DFT results

Q: What does PET-MAD-S 1.6 (machine-learned potential) give for Mg1 N2 Sn1 (I4̄2d, #122) (+1% uniaxial strain parallel to [100])?
A: The volume is 14 Å³/atom.

Q: What does DFT (r2SCAN) give for C1 Hf1 N2 Ti2 (Imm2, #44)?
A: The phonon-limited resistivity at 300 K is 18 μΩ cm.

Task: estimate the DFT (PBEsol) result for Ag2CdVTe4 (I-42m) (-0.5% uniaxial strain along [001]).
Answer: net magnetic moment 0.1 μB/atom

Q: What does DFT (r2SCAN) give for Cs2 Li2 O4 Th1 (C2/m, #12) (remark: doubtful)?
A: The hole mass (harmonic mean over directions) is 2.604 m_e.

Q: What does DFT (PBEsol) give for Ni2 Pd2 W1 (Cm, #8)?
A: The longitudinal speed of sound in a polycrystal is 5.329 km/s, the transverse speed of sound in a polycrystal is 2.659 km/s and the elastic Debye temperature is 377.7 K.

Task: estimate the rVV10 result for solid hydrogen peroxide (HO) (remark: without LO-TO splitting).
Answer: highest zone-center phonon frequency 3188 cm-1

Task: estimate the hybrid DFT (HSE06) result for Ag3AsO4 (P-43n) (+3% biaxial strain in the (001) plane, other dimensions held).
Answer: calculated smallest direct gap 1.411 eV
Measurements on Ag3AsO4 (P-43n) find an optical gap of 1.55 eV (from a Tauc plot for direct transitions, at an unstated temperature, by diffuse reflectance, on a powder).

Q: What does hybrid DFT (HSE06) give for As1 Ti2 (P4/nmm, #129)?
A: The density of states within about 0.2 eV of the Fermi level is 0.502 states/eV per atom.

Task: estimate the MS2 result for scheelite-type LuVO4 (I41/a).
Answer: calculated band gap 2.8 eV
In the lab, LuVO4 (I41/amd) shows an optical gap of 3.76 eV (at an unstated temperature, by optical absorption, on a single crystal).

Q: What does DFT (PBEsol) give for Ga1 S4 Sb3 Te2 (Cm, #8) (at the lattice parameters of In₃GaS₄Te₂)?
A: The density of states within about 0.2 eV of the Fermi level is 0.161 states/eV per atom.

Q: What does DFT (r2SCAN) give for Al3 In1 N3 P1 (Pm, #6)?
A: The lattice constant a is 5.582 Å, the lattice constant b is 3.365 Å, the lattice constant c is 5.839 Å, the density is 4.069 g/cm³, the mean distance to the nearest neighbour is 1.968 Å and the β of the conventional cell is 90.01 °.

Task: estimate the r2SCAN+SOC result for C1 N2 Nb1 Zr2 (I4mm, #107).
Answer: volume 12 Å³/atom

Q: What does DFT (r2SCAN) give for ordered Cd₀.₅Hg₀.₅S (Cm, #8)?
A: The formation energy is -0.5 eV/atom.

Task: estimate the hybrid DFT (HSE06) result for In1 Pd3 (Pm3̄m, #221) (+1% uniaxial strain parallel to [001]).
Answer: density of states within about 0.2 eV of the Fermi level 0.474 states/eV per atom, mean Fermi velocity 5.380 10⁵ m/s, energy relative to the unstrained cell 0.179 meV/atom and uniaxial stress, positive in tension 0.366 GPa

Q: What does SG4 give for C4 Mo3 Nb5 (Cm, #8)?
A: The density of states within about 0.4 eV of the Fermi level is 0.424 states/eV per atom and the energy of mixing from Mo2C and Nb2C in the P-3m1 structure is -29.62 meV/atom.

Q: What does DFT (PBEsol) give for Al1 Be1 P3 Si1 (Cc, #9)?
A: The hole mass (harmonic mean over directions) is 0.436 m_e, the shear modulus (Hill average) is 57.61 GPa, the Young's modulus (Hill average) is 143.1 GPa, the highest zone-centre vibration of the computed cell is 586.2 cm⁻¹, the Poisson's ratio (Hill average) is 0.241 and the longitudinal speed of sound in a polycrystal is 8.302 km/s.

Task: estimate the DFT (r2SCAN) result for C1 N2 Ta6 (P3̄1m, #162).
Answer: volume 13 Å³/atom

Q: What does DFT (LDA) give for Be1 Pb1 S1 Se1 (R3m, #160) (remark: doubtful: it includes the strain energy of another functional's geometry)?
A: The formation energy is -0.5 eV/atom.

Task: estimate the PET-MAD-S 1.6 (machine-learned potential) result for cubic BaZrO3 (Pm-3m).
Answer: volume 15 Å³/atom
Experimentally, it has a volume of 14.73 Å³/atom (diffraction).

Q: What does PET-OMat-S (machine-learned potential) give for Li2HgSiSe3Te (Cm)?
A: The formation energy is -0.7 eV/atom.

Task: estimate the PET-MAD-S 1.6 (machine-learned potential) result for AuBiO4 (I-4) (remark: doubtful: the cell is unstable against strain in DFT).
Answer: elastic constant C11 102.9 GPa, elastic constant C12 -7.56 GPa, elastic constant C13 34.31 GPa, elastic constant C33 57.86 GPa and elastic constant C44 7.97 GPa

Q: What does DFT (PBEsol) give for Ta6C5 (C2/m) (+2% biaxial strain in the (001) plane, other dimensions held)?
A: The lowest optical phonon at the zone centre (negative if imaginary) is 112.9 cm⁻¹.

Task: estimate the PBEsol+DMFT result for Ag1 Al1 Ni2 O4 (I4̄2m, #121) (-1.2% (110) biaxial strain).
Answer: calculated band gap 2.1 eV

Task: estimate the hybrid DFT (HSE06) result for Cl2 F4 Rb2 Ti1 (C2/m, #12) (remark: without LO-TO splitting).
Answer: highest zone-center phonon frequency 602 cm-1

Q: What does r2SCAN+D3(BJ)-ATM give for HfTiAu2 (P4mm)?
A: The volume is 18 Å³/atom.

Q: What does DFT (PBEsol) give for SrTiGe (P4/nmm)?
A: The lowest optical phonon at the zone centre (negative if imaginary) is 82.96 cm⁻¹.

Task: estimate the optB88-vdW result for ordered GaP₀.₆As₀.₄ (Imm2, #44).
Answer: volume 22 Å³/atom

Task: estimate the DFT (PBEsol) result for Sr2 Zn3 (P3̄m1, #164).
Answer: density of states within about 0.2 eV of the Fermi level 0.775 states/eV per atom, shear modulus (Hill average) 15.25 GPa, Young's modulus (Hill average) 38.90 GPa, elastic constant C11 75.28 GPa, elastic constant C12 22.12 GPa and elastic constant C13 8.82 GPa

Task: estimate the optPBE-vdW result for Cd1 P1 Rb1 (P4/nmm, #129).
Answer: elastic constant C13 16.23 GPa, elastic constant C33 40.94 GPa, elastic constant C44 11.34 GPa, Poisson's ratio (Hill average) 0.267, longitudinal speed of sound in a polycrystal 3.306 km/s and transverse speed of sound in a polycrystal 1.864 km/s

Task: estimate the hybrid DFT (HSE06) result for As2 Bi1 Gd3 (P3̄m1, #164).
Answer: net magnetic moment 3.5 μB/atom

Task: estimate the GFN1-xTB (tight binding) result for SnSi3 (P-4m2) (at 0.5 GPa).
Answer: lowest optical phonon at the zone centre (negative if imaginary) 71.47 cm⁻¹

Task: estimate the DFT (LDA) result for Si3GeS8 (P1).
Answer: calculated band gap 2.4 eV